Computed values

Compound; Space group; System; Theory; Remark; Result; measured
cubic indium phosphide; F4̄3m, No. 216; (110) face, 6.3 Å thick film; Vashishta (force field); -; γ_surf 0.6 J m-2; surface energy 0.86 J/m² ((110) face, fracture surface energy)
GaAl₂As₃; I4̄m2, No. 119; (100) face, 10.1 Å thick film; HSE06; -; calculated min. direct gap 1.893 eV; -
TiGeSi; C2/c; -; PBE; -; electronic density of states near the Fermi level (within about 0.2 eV) 0.366 states/eV per atom; -
BaMoS3; P63/mmc; -; PBEsol; -; "unit-cell parameter a 6.629 Å; unit cell dimension c 5.753 Å; density ρ 4.997 g/cc; average nearest-neighbor distance 2.600 Å; minimum distance between any two atoms 2.421 Å"; -
CoPt₂Ni; P2/m, No. 10; -; r2SCAN; -; "electronic density of states near the Fermi level (within about 0.4 eV) 0.841 states/eV per atom; spin polarization near the Fermi level -60.74 %; maximum site-projected spin moment 2.177 Bohr magnetons"; -
Zr₂GeSiO₈; I4̄, No. 82; neutral vacant O site (Va(O)) (next to 1 Ge), 24-atom simulation cell; PBE0@PBE; -; "calculated widest DOS gap near the Fermi level EF 4.932 eV; calculated E_LUMO − E_HOMO 4.932 eV"; -
BaSrAlGa7; Cm; -; MACE-MPA-0 (machine-learned potential); -; enthalpy of formation -0.4 eV atom⁻¹; -
CsBiF6; R-3; -; r2SCAN; -; atomic volume 18 Å³ per atom; volume 18.78 Å³/atom (diffraction)
ordered Sb₂Se₁.₅Te₁.₅; -; substitutional P on the Se site (P(Se)) (site 3 of 3) in a sheet, sublattice concentration 1/6; r2SCAN; doubtful; substitutional energy 1.5 eV; -
Ta₂W₄C₅N; Cm, No. 8; -; rev-vdW-DF2; -; calculated band gap Eg 0.0 eV; -
InGaS3; C2/m; (001) surface, 14.0 Å film; r²SCAN+rVV10; doubtful: it includes the strain energy of another functional's geometry; γ_surf 0.9 J m-2; -
TiSiO4; F-43m; Bi substituting for Ti, 1 in 4; PBEsol; -; "mean dopant–neighbour distance over the 4 closest atoms 2.112 Å; lattice volume change on a per-atom basis -7.815 %"; -
CsTlClI; P4mm, No. 99; -; HSE06@PBE; -; calculated band gap Eg 3.1 eV; -
InBTeF₄; F4̄3m, No. 216; (110) face, 10.9 Å thick film; PET-MAD-S 1.6 (machine-learned potential); doubtful: the cells may differ in a second way, such as a distortion that only some of them made, so their differences needn't come from the stated change; γ_surf -0.8 J m-2; -
ZrTiGe₂Si₂; P2, No. 3; -; PBE; -; enthalpy of formation -0.5 eV atom⁻¹; -
BaAg₂As₂; I4/mmm, No. 139; neutral Ag antisite on the As site (Ag(As)), 25-atom simulation cell, with respect to the elemental phases; PET-OMAD-S (machine-learned potential); -; ΔEf 0.6 eV; -